Computed values

Ag₅Hg intermetallic (Cmmm, orthorhombic), (010)-oriented surface by r2SCAN+rVV10 -> E_vac − EF 4.18 eV
B11 ZrAg (P4/nmm) by DFT-r2SCAN -> modulus of rigidity (G) 51 GPa, tensile modulus 132 GPa
rubidium lithium thallium chloride (Rb₂LiTlCl₆) (Fm3̄m, cubic) by DFT-HSE06 -> calculated band gap 2.93 eV
ordered Ta₂.₅Nb₂.₅Mo(112̄) surface (C2/m, monoclinic) by DFT-r2SCAN -> specific surface energy 2.73 J m-2
ordered Sn₀.₅Ge₀.₅Te (Pm, monoclinic) by DFT-r2SCAN -> average volume per atom 31.1 Å3/atom
calcium vanadium oxide (CaV₄O₈) (Cm, monoclinic) by r2SCAN+U -> average volume per atom 11.2 Å3/atom
calcium palladium fluoride (CaPdF₆) (R3̄, rhombohedral) by PBE0 -> magnetic moment per atom 0.00 Bohr magnetons per atom
CaRu2O6 (P-31m) by DFT-r2SCAN -> crystal elongation from the Wulff construction 1, flatness of the Wulff construction 1.36, area-weighted mean surface energy from the Wulff construction 0.942 J m-2, energy of formation of a 5 nm nanocrystal -1.558 eV/atom, sphericity of the Wulff shape 0.91
ordered Ba₀.₉₃₇₅Sr₀.₀₆₂₅Hf₀.₂₅Ti₀.₇₅O₃ (R3m, rhombohedral) by DFT-HSE06 -> formation energy -3.29 eV/atom
NdPt₃ intermetallic (Pm3̄m, cubic), (310)-oriented surface by DFT (LDA) -> E_vac − EF 4.10 eV
MgPd6Sb (P4/mmm) by DFT-r2SCAN -> formation energy -0.45 eV/atom
ordered Mg₀.₈Cd₀.₂Se (P3m1, trigonal), Sb replacing Se (SbSe) by the study of a defect (r2SCAN+rVV10, against HSE06's band edges) -> energy of formation of the defect with the Fermi energy at the gap centre, in the growth limit that favours it 1.54 eV
L21 Ni₂ZrAl, neutral Ni-site vacancy (VNi) by DFT-r2SCAN -> total magnetic moment difference (cell with one vacancy minus perfect cell) 0.00 μ_B
Ca₂Hg₇ intermetallic (P3̄m1, trigonal), (0001)-oriented surface by RPBE (remark: relaxed again to a volume 13% larger than its try's) -> hydrogen adsorption energy calculated with the RPBE functional 0.60 eV
technetium aluminum germanide (TcAlGe) (I4mm, tetragonal) by DFT-r2SCAN -> magnetic moment per atom 0.00 Bohr magnetons per atom
strontium tin oxide (SrSnO₂) (Pmmn, orthorhombic), start: r²SCAN by G0W0@r2SCAN -> lowest direct QP gap from one-shot GW starting from r2SCAN 2.45 eV, lowest direct bandgap relative to the fundamental bandgap (one-shot GW from r2SCAN) 0.08 eV
vanadium rhodium germanide (V₂Rh₅Ge) (Pbam, orthorhombic) by DFT-r2SCAN -> density ρ 10.49 g cm⁻³, formation energy with respect to competing phases -6 meV/atom, cohesive energy Ec 5.52 eV/atom, density of states at the Fermi level 0.85 per eV per atom
Gd₃Y₃Fe₂₃ intermetallic (R3m, rhombohedral) by DFT-r2SCAN -> density ρ 7.53 g cm⁻³, formation energy with respect to competing phases -4 meV/atom, cohesive energy Ec 4.56 eV/atom, density of states at the Fermi level 0.35 per eV per atom
strontium tin oxide (Sr₃Sn₂O₇) (Cmcm, orthorhombic) by DFT-HSE06 -> calculated lowest direct bandgap 4.21 eV, calculated Eg^SOC 4.09 eV
CaPdHg₅ intermetallic (P4/mmm, tetragonal), (101)-oriented surface by DFT-r2SCAN -> specific surface energy 0.58 J m-2
KAg15Al16Te8Se24 (P1) by HSEsol -> formation energy -0.69 eV/atom
HoRh2 (Fd-3m), (100) surface by DFT-r2SCAN -> specific surface energy 1.92 J m-2
CeCoIn₅ intermetallic (P4/mmm, tetragonal) by DFT-r2SCAN -> magnetic moment per atom 0.00 Bohr magnetons per atom
ScSbO4 (Cmmm) by DFT-HSE06 -> calculated lowest direct bandgap 3.47 eV, calculated Eg^SOC 3.47 eV
Cu₂BeGeS₄ (I4̄2m, tetragonal) by r2SCANh -> average volume per atom 17.1 Å3/atom
CdInPS (R3m, rhombohedral) by HSE06+D3 -> calculated lowest direct bandgap 1.68 eV, calculated Eg^SOC 1.64 eV, density ρ 4.89 g cm⁻³, formation energy with respect to competing phases 14 meV/atom
pyrochlore Cd₂Ru₂O₇ by DFT-HSE06 -> calculated band gap 1.49 eV
calcium bismuth oxide (Ca₂Bi₁₀O₁₇) (P1, triclinic) by G0W0 with spin-orbit coupling -> calculated band gap 3.53 eV
MgZnTe2 (P-4m2), (001) surface by r2SCAN+rVV10 -> specific surface energy 0.48 J m-2
scandium nickel telluride (Sc₆NiTe₂) (P6̄2m, hexagonal) by r2SCAN+rVV10 -> average volume per atom 21.4 Å3/atom
Sr₇Au₃ intermetallic (P6₃mc, hexagonal) by DFT-r2SCAN -> modulus of rigidity (G) 8 GPa, tensile modulus 21 GPa
MgNb₂O₆ (magnesium metaniobate) (P4₂/mnm, tetragonal), no spin by r2SCAN+rVV10 -> formation energy -3.00 eV/atom [experiment: MgNb2O6 (Pbcn): formation enthalpy = -2576 kJ/mol (powder, DSC heat of reaction of MgO with Nb2O5)]